Calculated properties

When unstrained InTaO4 (P2/c) is measured, the highest zone-centre phonon is 829 cm⁻¹ (powder, Raman scattering).
Task: estimate the HSE result for the indium tantalum oxide InTaO$_{4}$ [I4$_{1}$/a, no. 88] (fixed BiTaO$_{4}$ cell) (remark: without LO-TO splitting).
Answer: highest optical phonon frequency at Γ 753 cm-1

Task: estimate the HSE12s result for the sodium lanthanum titanium oxide NaLaTi$_{2}$O$_{6}$ [R3, no. 146] (remark: doubtful; without LO-TO splitting).
Answer: highest optical phonon frequency at Γ 878 cm-1

Q: What does GGA-PBEsol give for Mo2IrNiCu2Al2 [P-4m2] (remark: without LO-TO splitting)?
A: The highest optical phonon frequency at Γ is 336 cm-1.

Q: What does PET-OMat-S+D3(BJ) (machine-learned potential) give for the magnesium telluride MgTe [R$\bar{3}$m, no. 166] (+2% axial strain in the [11$\bar{2}$0] direction) (remark: without LO-TO splitting)?
A: The highest optical phonon frequency at Γ is 259 cm-1.

Task: estimate the GGA-PBEsol result for Hf$_{4}$ZnO$_{2}$S [P$\bar{6}$m2, no. 187] (remark: without LO-TO splitting).
Answer: highest optical phonon frequency at Γ 405 cm-1

Q: What does AM05 give for Bi$_{2}$O$_{2}$S [P$\bar{3}$m1, no. 164] ((0001)-plane biaxial strain: +1%) (remark: without LO-TO splitting)?
A: The highest optical phonon frequency at Γ is 386 cm-1.

Task: estimate the GGA-PBEsol result for NbRh2Al [P4/mmm] (remark: without LO-TO splitting).
Answer: highest optical phonon frequency at Γ 339 cm-1

Task: estimate the rVV10 result for Ti$_{4}$S$_{2}$Se$_{5}$Te [P3m1, no. 156] (remark: without LO-TO splitting).
Answer: highest optical phonon frequency at Γ 325 cm-1

Q: What does HSE give for Cs4Zn2SnSi [Amm2] (remark: without LO-TO splitting)?
A: The highest optical phonon frequency at Γ is 323 cm-1.

Task: estimate the MACE-MPA-0 (machine-learned potential) result for RbCu$_{3}$TeSe [P3m1, no. 156] (remark: without LO-TO splitting).
Answer: highest optical phonon frequency at Γ 310 cm-1

Task: estimate the HSE06+D3(BJ) result for MgBiSbF$_{12}$ [P1, no. 1] ((001) biaxial strain, ε$_{∥}$ = +3%, ε$_{⊥}$ = 0) (remark: without LO-TO splitting).
Answer: highest optical phonon frequency at Γ 706 cm-1

Task: estimate the rVV10 result for Ge$_{3}$S$_{2}$Se$_{4}$ [P3m1, no. 156] (remark: without LO-TO splitting).
Answer: highest optical phonon frequency at Γ 325 cm-1

Task: estimate the rVV10 result for Bi2Se2IBr [Pm] (+2.4% uniaxial strain along [001]) (remark: without LO-TO splitting).
Answer: highest optical phonon frequency at Γ 164 cm-1

Task: estimate the MACE-MPA-0 (machine-learned potential) result for PbRuTeO6 [P312] (remark: without LO-TO splitting).
Answer: highest optical phonon frequency at Γ 569 cm-1

Q: What does GFN1-xTB (tight binding) give for In$_{4}$P$_{2}$AsSb [P3m1, no. 156] (remark: without LO-TO splitting)?
A: The highest optical phonon frequency at Γ is 336 cm-1.

Task: estimate the GGA-PBEsol result for Bi$_{2}$O$_{2}$Se [I4/mmm, no. 139] ((100)-plane biaxial strain: +3%) (remark: without LO-TO splitting).
Answer: highest optical phonon frequency at Γ 418 cm-1